Zn2STe (P3m1), P3m1 order with 12% unlike pairs by PBEsol+U -> computed electronic band gap 0.45 eV; vs experimental value: ZnS0.5Te0.5 (alloy): band gap = 2.36 eV
rock-salt TiC (Fm-3m), at 3 GPa by PBEsol -> volume 9.8 Å^3/atom; vs experimental value: TiC (Fm-3m) at ambient pressure: volume = 10.13 Å³/atom (diffraction)
HCoSe₂ (Cmcm), at 2.5 GPa by LDA -> DOS near E_F (about ±0.2 eV) 0.486 states/eV per atom
As₈Te₉ (R3̄m), -0.5% biaxial strain in the (0001) plane by PBE+D3(BJ) -> cell length a 4.006 Å, unit-cell edge length c 95.38 Å, density 6.567 g/cm3, average nearest-neighbor distance ⟨d_NN⟩ 2.823 Å, d_min(As–first shell) 2.626 Å, longest As bond length in the first coordination shell 2.960 Å
TaNbS₃Se (P3m1) by rev-vdW-DF2 -> volume 20.2 Å^3/atom
SrHfO₃ (strontium hafnate) (Imma), +1% uniaxial strain along [100], other dimensions held by PBEsol -> E(ε) − E(0) 1.071 meV per atom, uniaxial stress (tension positive) 2.893 GPa
CdCl2 (R-3m) by GW (G₀W₀@PBE) -> computed E_g (direct) 5.520 eV; vs experimental value: band gap = 6.4 eV (single crystal, near-normal-incidence reflectance)
YTaO₄ (yttrium tantalate) (I4̄m2), +1.6% biaxial strain in the (001) plane by HSE06@PBE -> computed electronic band gap 4.27 eV; vs experimental value: unstrained YTaO4 (phase not stated): optical gap = 5.0 eV (luminescence excitation spectrum)
Ta₂Se₅ (Cmmm) by PBE -> DOS near E_F (about ±0.2 eV) 0.605 states/eV per atom
MgCu2SiO4 (P-3m1) by r²SCAN -> computed electronic band gap 0.00 eV
WTiO4 (Cmmm) by PET-OMat-S (machine-learned potential) (remark: doubtful: it relaxed to a cell whose proportions differ from the given one's by over 8%; without LO-TO splitting) -> highest Γ-point phonon frequency 737 cm⁻¹
CsMn₂F₆ (Fd3̄m) by PBE+U -> net magnetization 1.00 μB per atom
β-indium monoselenide by PBE+D3(BJ) -> harmonic average of the effective mass of holes over crystal directions 0.129 m_0, G_Hill 14.69 GPa, Young's modulus (Voigt–Reuss–Hill average) 37.48 GPa, elastic stiffness coefficient c11 64.06 GPa, elastic stiffness coefficient c12 21.34 GPa; vs experimental value: InSe (hexagonal): hole mass = 0.5 m_e (in the basal plane)
Cd₂ZnS₂Se (Imm2) by PBEsol -> wavenumber of the lowest-lying optical phonon at the Brillouin zone centre (negative if imaginary) 52.63 cm⁻¹
BaSr2MnO5 (I4/mcm) by r²SCAN -> maximum site-projected spin moment 2.650 Bohr magnetons
Ni₂AsBr (P6̄m2) by PBE -> formation energy -0.09 eV atom⁻¹
C15 ZrMo2 (Fd-3m), -0.8% biaxial strain in the (001) plane by PET-OMat-S (machine-learned potential) -> E(ε) − E(0) 1.584 meV per atom, avg. in-plane stress (+ = tension) -1.759 GPa
TaTiCSi (R3m) by PBE -> density 8.200 g/cm3, average nearest-neighbor distance ⟨d_NN⟩ 2.290 Å, cell length a 3.079 Å, unit-cell edge length c 19.90 Å, mean distance d_avg of the 3 nearest atoms from the Ti site 2.110 Å
Cu₂AgAl₂ (R3̄m) by PBEsol -> DOS near E_F (about ±0.2 eV) 0.280 states/eV per atom, Drude plasma energy ħω_p averaged over directions 6.809 eV, Drude plasma frequency for light polarized in the basal plane 6.506 eV, c-axis Drude plasma frequency 7.378 eV, ρ × λ (directional average) 10.72 10⁻¹⁶ Ω m², (ρλ)_ab 10.77 10⁻¹⁶ Ω m²
Mg₂STe (P3m1), +2.4% biaxial strain in the (11-20) plane, other dimensions held by PBEsol0 -> computed E_g (direct) 2.702 eV
Bi₈Te₉ (R3̄m) by PBE+D4 -> volume 34.2 Å^3/atom; vs experimental value: volume = 34.02 Å³/atom (diffraction)
In₈GeSiO₁₆ (P1̄), at 2 GPa by PBEsol (remark: doubtful) -> harmonic average of the effective mass of holes over crystal directions 4.961 m_0
β-MnO2 (P42/mnm), -1.5% biaxial strain in the (001) plane, other dimensions held by PBEsol -> average nearest-neighbor distance ⟨d_NN⟩ 1.849 Å, d_min(Mn–first shell) 1.849 Å, longest Mn bond length in the first coordination shell 1.855 Å
Li4Ag2ZnSn (R3m) by PBEsol -> DOS near E_F (about ±0.2 eV) 0.269 states/eV per atom
4H-silicon carbide (P6₃mc), +2% biaxial strain in the (11-20) plane, other dimensions held by GFN1-xTB (tight binding) -> harmonic average of the effective mass of holes over crystal directions 0.983 m_0, E(ε) − E(0) 13.76 meV per atom, avg. in-plane stress (+ = tension) 9.383 GPa; vs experimental value: unstrained SiC (4H, P63mc): hole mass = 1 m_e (density-of-states)
AlNbO₄ (aluminum niobate) (P2₁/c) by r²SCAN -> cell length a 4.805 Å, b lattice parameter 4.869 Å, unit-cell edge length c 4.828 Å, density 5.410 g/cm3, average nearest-neighbor distance ⟨d_NN⟩ 1.913 Å, interaxial angle β in the conventional cell 91.92 °
LaCo3As3 (P63/mmc) by PBE -> formation energy -0.39 eV atom⁻¹
CuCr₂O₃ (C2/m) by HSE06 -> maximum site-projected spin moment 3.617 Bohr magnetons
Zn₃SeTe₂ (Imm2) by LDA (remark: without LO-TO splitting) -> highest Γ-point phonon frequency 225 cm⁻¹
ZrC (P63/mmc), at 15 GPa by r²SCAN -> computed electronic band gap 0.00 eV
clausthalite (lead selenide) by PBE (remark: without LO-TO splitting) -> highest Γ-point phonon frequency 39 cm⁻¹; vs experimental value: zone-centre TO phonon = 44 cm⁻¹ (NaCl type, 77 K)
HfZrTi₂O₈ (C2/m) by HSE06 -> computed E_g (direct) 3.652 eV